Simulation summary

DFT-LDA predicts that ZrTeClI [R3m] has a hole mass (harmonic mean over directions) of 0.796 m_e. PET-MAD-S 1.6+D3(BJ) (machine-learned potential) gives SrGaSiH [P3m1] (+2.4% biaxial strain in the (10-10) plane) a volume of 19.0 Å³/atom. Experimentally, unstrained SrGaSiH (P3m1) has a volume of 19.00 Å³/atom (diffraction). r2SCAN meta-GGA predicts that HfPdCu [I4mm] (-1% biaxial strain in the (110) plane) has a volume of 15.7 Å³/atom. r2SCAN meta-GGA predicts that NbIr [Pmma] has a reflectance at 589 nm of 55.81 %, an extinction coefficient at 589 nm of 3.371, a refractive index at 193 nm of 1.410 and an extinction coefficient at 193 nm of 2.856. TASK predicts that SnPbSeTe [P4/nmm] has a median energy of the optical transitions of 2.304 eV. SevenNet-l3i5+D3(BJ) (machine-learned potential) gives SnTeS4 [P-1] (+1% biaxial strain in the (100) plane) an energy relative to the unstrained cell of 0.865 meV/atom and a mean in-plane stress, positive in tension of 0.579 GPa. PET-OMat-S (machine-learned potential) predicts that Ni3AuAl2 [P6/mmm] has a bulk modulus of 127 GPa. GGA-PBEsol gives La4SbP2Te [P2/m] (on the lattice of La4SbP2Se) a density of states within about 0.2 eV of the Fermi level of 0.320 states/eV per atom, a shear modulus (Hill average) of 41.18 GPa, a Young's modulus (Hill average) of 105.8 GPa, a Poisson's ratio (Hill average) of 0.284, a longitudinal speed of sound in a polycrystal of 4.654 km/s and a transverse speed of sound in a polycrystal of 2.554 km/s. GGA-PBEsol predicts that Hf3CN2 [C2/m] (C2/m order with 50% unlike pairs) has a density of states within about 0.4 eV of the Fermi level of 0.256 states/eV per atom. TASK predicts that KTlCdSnS4 [I222] has a calculated smallest direct gap of 3.615 eV. DFT-LDA gives NaHgF3 [R3c] (remark: doubtful: it relaxed to a cell whose proportions differ from the given one's by over 8%) a hole mass (harmonic mean over directions) of 4.544 m_e, an elastic constant C11 of 102.0 GPa, an elastic constant C12 of 68.92 GPa, an elastic constant C13 of 41.62 GPa and an elastic constant C33 of 48.39 GPa. r2SCAN meta-GGA predicts that Zr4TaN4 [I4/m] has a density of states within about 0.2 eV of the Fermi level of 0.286 states/eV per atom.